Calculated properties

With rVV10, we obtain for cinnabar-type HgO ((11-20)-plane biaxial strain: +4.5%, cell clamped out of plane) a lowest optical phonon at the zone centre (negative if imaginary) of 31.06 cm⁻¹.
With optB88-vdW, we obtain for WGe2 (space group I4/mmm, No. 139) (ε_[110] = +0.5%, uniaxial) a lowest optical phonon at the zone centre (negative if imaginary) of 147.9 cm⁻¹.
With r²SCAN, we obtain for CsRb2TaPo4 (space group I-42m, No. 121) a lowest optical phonon at the zone centre (negative if imaginary) of 28.13 cm⁻¹, a mean electronic relative permittivity of 4.950 and a long-wavelength refractive index (mean over directions) of 2.225.
Calculations on Sn5Ge4Si (space group Imm2) (+0.75% shear strain between [001] and [100]) with PET-MAD-S 1.6 (machine-learned potential) yield a lowest optical phonon at the zone centre (negative if imaginary) of 37.92 cm⁻¹.
Calculations on YSc2InN4 (space group P4/mmm, No. 123) (+2% biaxial strain parallel to (001)) with MACE-MPA-0 (machine-learned potential) yield a lowest optical phonon at the zone centre (negative if imaginary) of -128.2 cm⁻¹.
Calculations on Hf2Mn3Ir (space group R-3m) (-2% biaxial strain in the (11-20) plane) with SevenNet-0 (machine-learned potential) (remark: not the ground state; doubtful: it relaxed to a cell whose proportions differ from the given one's by over 8%) yield a lowest optical phonon at the zone centre (negative if imaginary) of 76.59 cm⁻¹.
Calculations on Zn2AsBr (space group I-42d, No. 122) with optPBE-vdW yield a lowest optical phonon at the zone centre (negative if imaginary) of 29.97 cm⁻¹.
Calculations on CuSbTe (space group Pnma, No. 62) with r²SCAN yield a lowest optical phonon at the zone centre (negative if imaginary) of 31.61 cm⁻¹, a mean lattice thermal conductivity at 300 K of 8.126 W/(m K) and a mean lattice thermal conductivity at 300 K with a single isotope of each element of 8.238 W/(m K).
With r²SCAN, we obtain for Ba2HfOS3 (space group Immm, No. 71) a lowest optical phonon at the zone centre (negative if imaginary) of 14.61 cm⁻¹, a mean electronic relative permittivity of 5.389 and a long-wavelength refractive index (mean over directions) of 2.321.
With r²SCAN, we obtain for ScAgMo2O8 (space group I-4m2, No. 119) (at 7.5 GPa) a lowest optical phonon at the zone centre (negative if imaginary) of -66.08 cm⁻¹.
With HISS, we obtain for cinnabar-type CdTe (space group P3121) a lowest optical phonon at the zone centre (negative if imaginary) of 26.63 cm⁻¹.
Calculations on Ti3VAl2N2 (space group P3m1, No. 156) with GGA-PBEsol yield a lowest optical phonon at the zone centre (negative if imaginary) of 106.0 cm⁻¹, a resistivity from phonons at 300 K (in the basal plane) of 22.01 μΩ cm, a resistivity from phonons at 300 K (along c) of 64.15 μΩ cm, an electron-phonon coupling constant λ of 0.346 and an electrons' mean free path at 300 K of 5.815 nm.
With PET-OMat-S (machine-learned potential), we obtain for YSc2AlN4 (space group R-3m, No. 166) ((10-10)-plane biaxial strain: +1.6%, cell clamped out of plane) a lowest optical phonon at the zone centre (negative if imaginary) of 112.1 cm⁻¹.
Calculations on MgSe2 (space group Pnnm, No. 58) (lattice parameters set to MgTe2 values) with r²SCAN yield a lowest optical phonon at the zone centre (negative if imaginary) of -25.36 cm⁻¹.
Calculations on ZnHgSeTe (space group P3m1, No. 156) (-1.5% biaxial strain parallel to (001)) with r²SCAN yield a lowest optical phonon at the zone centre (negative if imaginary) of 20.08 cm⁻¹.
Calculations on LiAgHgSiSe3Te (space group P1, No. 1) with GGA-PBEsol yield a lowest optical phonon at the zone centre (negative if imaginary) of 23.81 cm⁻¹.
Calculations on zinc-blende SiGe (space group F-43m) (+2.25% uniaxial strain along [110]) with r²SCAN yield a lowest optical phonon at the zone centre (negative if imaginary) of 403.9 cm⁻¹.
Calculations on SrAl2Y (space group Fm-3m, No. 225) with PET-OMat-S (machine-learned potential) yield a lowest optical phonon at the zone centre (negative if imaginary) of 133.1 cm⁻¹.
With r²SCAN, we obtain for Tl2CdSnTe3Se (space group Cm, No. 8) a lowest optical phonon at the zone centre (negative if imaginary) of 25.90 cm⁻¹.
With HSE, we obtain for CaPdSiN (space group P4/nmm, No. 129) a lowest optical phonon at the zone centre (negative if imaginary) of 101.3 cm⁻¹.
With GGA-PBEsol, we obtain for MnS2 (space group Pa-3, No. 205) a lowest optical phonon at the zone centre (negative if imaginary) of 154.2 cm⁻¹.
With PET-MAD-S 1.6 (machine-learned potential), we obtain for Cd3ZnSe3Te (space group Pm, No. 6) ((010)-plane biaxial strain: -2.4%, cell clamped out of plane) a lowest optical phonon at the zone centre (negative if imaginary) of 28.98 cm⁻¹.
With GGA-PBEsol, we obtain for Ca3Cd2Cu2As4 (space group P-3m1, No. 164) (-2.25% biaxial strain parallel to (11-20)) a lowest optical phonon at the zone centre (negative if imaginary) of 50.41 cm⁻¹.
As measured, unstrained KSbS2 (C2/c) has a thermal conductivity of 1.58 W/(m K) (300 K). With GGA-PBEsol, we obtain for KSbS2 (space group C2/c) (-1.5% uniaxial strain along [010]) a lowest optical phonon at the zone centre (negative if imaginary) of 54.38 cm⁻¹, a mean lattice thermal conductivity at 300 K of 1.370 W/(m K) and a mean lattice thermal conductivity at 300 K with a single isotope of each element of 1.374 W/(m K).